1. orthorhombic Hg6S5Se (C222, No. 21): HSE calculated Eg 0.25 eV
2. cubic C6Sr (Pm-3m, No. 221), lattice parameters set to SrB6 values: WC calculated Eg 0.00 eV; vs lab value: unstrained C6Sr (P63/mmc): band gap = 0 eV (a metal, no gap)
3. tetragonal HfNbSnTi (P4mm, No. 99): HISS calculated Eg 0.00 eV
4. trigonal Mn6O (P-31m, No. 162): PBEsol+DMFT calculated Eg 0.00 eV
5. La2YBiO4Te2 (Amm2): HSE12 calculated Eg 1.96 eV
6. HfS (I41md): WC (remark: doubtful: the gap is so narrow that the bands may be crossed or inverted) calculated Eg 0.02 eV
7. HfTi3Sn2 (P-3m1): rev-vdW-DF2 calculated Eg 0.00 eV
8. monoclinic MoNbSe6W (Cm, No. 8), -3% (010) biaxial strain, out-of-plane dimension fixed: HSE12 calculated Eg 0.00 eV
9. ZrGeO4 (P4/nbm), +1% biaxial strain in the (001) plane: GW (G0W0@r2SCAN) calculated Eg 5.38 eV
10. triclinic C4H5N3O2 (P1, No. 1), -1% axial strain in the [010] direction: DD-r2SCANH calculated Eg 5.01 eV
11. monoclinic Ca3Ga2Ru2Sr (Cm, No. 8), +3.38% shear deformation between [010] and [100]: HSE calculated Eg 0.00 eV
12. Mg2PN3 (Cmce): HSE calculated Eg 4.58 eV; vs lab value: Mg2PN3 (Cmc21): band gap = 5.0 eV (powder, diffuse reflectance)
13. CoPdAu2Sn4 (C2/m), -2.4% biaxial strain in the (100) plane: PBEsol+DMFT calculated Eg 0.00 eV
14. Ga4SbAs3 (Cm), -1.5% uniaxial strain along [001]: B3LYP calculated Eg 0.81 eV; vs lab value: GaAs0.75Sb0.25 (alloy, F-43m): band gap = 1.08 eV (film, 300 K, photoemission)
15. ScAuIn5 (P4/mmm), -3% uniaxial strain along [001]: HSE calculated Eg 0.00 eV
16. HgZn6Te7 (R3m): HSE calculated Eg 1.37 eV
17. orthorhombic FeO6Pb2Ta (Pmm2, No. 25), -1% axial strain in the [001] direction: PBEsol+DMFT (remark: not the ground state) calculated Eg 1.17 eV
18. rhombohedral C2NbV2 (R-3m, No. 166), lattice parameters set to HfV2C2 values: BEEF-vdW calculated Eg 0.00 eV
19. orthorhombic Al8AsPS4 (Amm2, No. 38): GGA-PBEsol calculated Eg 0.00 eV
20. SnGeSe2 (Pmn21), -0.5% uniaxial strain along [100]: GW (G0W0@PBEsol) calculated Eg 0.76 eV
21. wurtzite TeZn (P63mc, No. 186): r²SCAN calculated Eg 1.83 eV; vs lab value: TeZn (P63mc): band gap = 2.3 eV (nanostructure, micro-photoluminescence of single nanowires at room temperature)
22. Mn8Ge (I4/mmm), +0.8% biaxial strain in the (001) plane: MS-PBEl calculated Eg 0.00 eV
23. tetragonal Al2Rh2Y (I4/mmm, No. 139), lattice parameters set to YCo2Al2 values: vdW-DF-cx calculated Eg 0.00 eV
24. tetragonal HfMg2Pb (P4/mmm, No. 123): WC calculated Eg 0.00 eV